Simulation summary

* Sr2MgTeO6 (space group C2/m): HSE06 calculated minimum direct energy gap 4.672 eV
* AgCuMgSnTe$_{4}$ (space group I$\bar{4}$): r2SCAN frequency of the lowest Γ-point optical mode (negative values denote imaginary frequencies) 37.89 cm-1
* Sn$_{4}$MgS$_{5}$ (space group R$\bar{3}$m): PBEsol average DOS within approximately ±0.2 eV of the Fermi level 0.045 states/eV per atom, VRH shear modulus G 30.86 GPa, E$_{Hill}$ 79.63 GPa, second-order elastic constant C$_{11}$ 97.57 GPa, second-order elastic constant C$_{12}$ 36.66 GPa, second-order elastic constant C$_{13}$ 51.88 GPa
* Sn5SSe3Te (space group R3m): PET-OMAD-S (machine-learned potential) second-order elastic constant C$_{44}$ 44.36 GPa, VRH Poisson's ratio 0.306, v$_{L}$ (polycrystal) 3.705 km/s, v$_{t}$ (polycrystal) 1.959 km/s, Debye characteristic temperature from elastic data 218.4 K
* Al$_{2}$AsSb (space group P$\bar{4}$m2), -0.5% uniaxial strain along [110]: PET-MAD-S 1.6 (machine-learned potential) volume 26.1 Å^3/atom
* Ag$_{2}$HgI$_{4}$ (space group I$\bar{4}$2m): rVV10 volume 37.7 Å^3/atom; vs measured: Ag2HgI4 (I-4): volume = 36.01 Å³/atom (diffraction)
* BiSbTi$_{4}$O$_{11}$ (space group Cm): AM05+U (remark: doubtful: it includes the strain energy of another functional's geometry) enthalpy of mixing ΔH$_{mix}$ from the C2/m end members Bi$_{2}$Ti$_{4}$O$_{11}$ and Sb$_{2}$Ti$_{4}$O$_{11}$ 0.145 meV atom⁻¹
* Nb2Pd3Pt3 (space group C222): HSE06 ΔH$_{f}$ -0.70 eV per atom
* HfO$_{2}$ (space group C2/m): GLLB-SC calculated minimum direct energy gap 7.843 eV; vs measured: HfO2 (monoclinic, P21/c): smallest direct gap = 5.61 eV (powder, 300 K, diffuse reflectance)
* CdAg$_{6}$Al (space group P$\bar{6}$m2): PBEsol frequency of the lowest Γ-point optical mode (negative values denote imaginary frequencies) 53.83 cm-1, phonon-limited in-plane resistivity ρ$_{ab}$ at 300 K 6.285 μΩ·cm, ρ$_{ph}$(300 K) along c 4.314 μΩ·cm, e-ph coupling constant 0.268, electron mean free path λ (300 K) 20.67 nm
* Li$_{3}$ClI$_{2}$ (space group Imm2), +1.5% biaxial strain in the (001) plane, other dimensions held: WC calculated band gap 4.15 eV
* V$_{2}$CuS$_{4}$ (space group Imm2): OFR2 average DOS within approximately ±0.2 eV of the Fermi level 0.695 states/eV per atom